When SnSiO4 (space group Cmmm) is calculated with MACE-MPA-0 (machine-learned potential), the atomic volume is 10.2 Å³ per atom.
Experiment gives CrSb2 (Pnnm) a volume of 22.59 Å³/atom (diffraction). We ran MACE-MPA-0 (machine-learned potential) on CrSb2 (space group Pnnm) (remark: not the ground state) and found that its atomic volume is 22.9 Å³ per atom.
We ran PET-OMat-S (machine-learned potential) on Hg2TeS (space group P-4m2) and found that its atomic volume is 31.8 Å³ per atom.
We ran MACE-MPA-0 (machine-learned potential) on ZnCd5S2Se4 (space group R3) and found that its atomic volume is 27.7 Å³ per atom.
When PdNiGe2 (space group Pmn2_1) is calculated with r²SCAN, the atomic volume is 14.8 Å³ per atom.
We ran GGA-PBE on NiCr2Se4 (space group Fd-3m) (remark: doubtful) and found that its atomic volume is 19.5 Å³ per atom.
When CoNiB2 (space group P2_1/m) is calculated with GGA-PBEsol, the atomic volume is 7.7 Å³ per atom.
In experiments on KTaO3 (Pm-3m), the volume is 12.69 Å³/atom (298 K, diffraction). When KTaO3 (space group Pm-3m) is calculated with PW91, the atomic volume is 13.0 Å³ per atom.
We ran PET-OMAD-S (machine-learned potential) on Si3Ge3N8 (space group Pm) and found that its atomic volume is 11.4 Å³ per atom.
When Ni3Zn2Ga (space group P4/mmm) is calculated with GGA-PBE, the atomic volume is 12.2 Å³ per atom.
When YSc2AlN4 (space group Pmm2) is calculated with r2SCAN+rVV10, the atomic volume is 11.6 Å³ per atom.
We ran rev-vdW-DF2 on monoclinic InSe (space group C2/m) and found that its atomic volume is 26.9 Å³ per atom.